According to r2SCAN+U, monoclinic VFe2O5 (No. 15) has a total magnetic moment per atom of 0.0 Bohr magnetons per atom.

According to revTPSS, monoclinic AlRa3N3 (No. 14) has a calculated E_g of 0.7 eV.

At the r2SCAN+rVV10 level, a (301) slab of cubic Hg3Te2I2 (No. 199) shows a surface energy σ of 0.3 J m-2.

At the r2SCAN+rVV10 level, trigonal Ga2ZnON2 (No. 156) shows an atomic volume of 11 Å^3/atom.

At the r2SCAN+U level, a (001) slab of orthorhombic NiLiPO4 (No. 74) (another cut) (remark: may be polar) shows a surface energy σ of 1.8 J m-2.

According to r2SCAN+rVV10, MgSb2S4 (Pnma) has a density of 4.14 g/cc, a decomposition energy (negative if stable) of 4 meV per atom and a cohesive energy E_c of 3.53 eV per atom.

According to DFT-HSE06, rhombohedral Ga5O12B3 (No. 167) has a calculated E_g of 5.6 eV.

According to DFT-r2SCAN, ScMnPd2Sb2 (P-4m2) has a largest atom-resolved magnetic moment of 4.27 μ_B, a μ_0M of 0.40 T, an absolute value of the spin polarization at E_F of 41 % and an energy advantage of parallel spin alignment over the best alternative arrangement of 46 meV per magnetic atom.

According to DFT-r2SCAN, rhombohedral Al3O7P (No. 160) has a total magnetic moment per atom of 0.0 Bohr magnetons per atom.

At the G0W0 with the Bethe-Salpeter equation (from r2SCAN) level, rhombohedral IrSc3O6 (No. 148) shows a calculated E_g^opt (G0W0+BSE) of 2.81 eV, a G0W0-BSE energy of the first direct exciton of 2.81 eV and a binding energy of the lowest-lying singlet exciton with one-shot GW energies of 1.30 eV.

At the r2SCAN+rVV10 level, orthorhombic Sr3Li2Ge3 (No. 63) shows a density of 4.10 g/cc, a decomposition energy (negative if stable) of 43 meV per atom, a cohesive energy E_c of 3.23 eV per atom and a density of states at the Fermi energy of 0.42 per eV per atom.

At the isotropic Eliashberg theory in r2SCAN level, tetragonal Tc5Mo2Ge2 (No. 139) shows a superconducting T_c within the isotropic approximation to Eliashberg theory of 11.4 K.

According to AMSET (on r2SCAN's bands), hexagonal Y2O2S (No. 194) (wavelength: 266, thickness: 1000, diameter: 30, bias: 2, gap: HSE06, bands: semilocal) has a μ_n (photodiode) of 49.2 cm²/(V s) and a hole mobility in the photodiode of 18.5 cm²/(V s).

At the derived from AMSET without the carriers' screening of phonons (r2SCAN's bands fitted to HSE06's, with spin-orbit coupling), and from the phonons' Boltzmann equation (r2SCAN+rVV10) level, orthorhombic PtRh3Y3LaSbTe3 (No. 38) (temperature: 600, bands: hse06, carriers: holes, doping: 19) shows a dimensionless figure of merit at 600 K, optimized over hole concentration, with the phonon thermal conductivity scaled from 300 K of 1.17.

At the DFT-r2SCAN level, a (101) slab of orthorhombic AgLaCaS3 (No. 62) shows an ionisation energy of 5.4 eV.

At the DFT-r2SCAN level, hexagonal Cd3Ag (No. 187) shows an atomic volume of 20 Å^3/atom.

At the DFT-r2SCAN level, tetragonal Cr2SiO5 (No. 141) shows a total magnetic moment per atom of 0.0 Bohr magnetons per atom.

At the r2SCAN+rVV10 level, rhombohedral Sb2S3 (No. 166) shows an atomic volume of 24 Å^3/atom. Experimentally, Sb2S3 (Pnma) has a volume of 24.25 Å³/atom (diffraction).

At the r2SCAN+rVV10 level, trigonal WAl2SiON4 (No. 156) shows a total magnetic moment per atom of 0.0 Bohr magnetons per atom.

According to DFT-r2SCAN, tetragonal TaHfSi (No. 127) has an atomic volume of 17 Å^3/atom.

At the DFT-r2SCAN level, triclinic ordered Sr0.25Ca0.75SbS2F (No. 1) shows a total magnetic moment per atom of 0.0 Bohr magnetons per atom.

At the r2SCAN with independent particles and G0W0's gap, where absorption reaches 1 per μm level, orthorhombic Ta2O3Cl3 (No. 47) (gap: G0W0, wavelength: 589, thickness: 500) (remark: by direct transitions alone, 0.20 eV above the indirect gap) shows a threshold energy hν for an absorption coefficient of 1 per micron of 2.76 eV.

According to DFT-r2SCAN, MoOsB4 (P-6m2) has an atomic volume of 9 Å^3/atom.

At the r2SCAN+rVV10 level, tetragonal Ge2SbO6 (No. 136) shows an atomic volume of 11 Å^3/atom.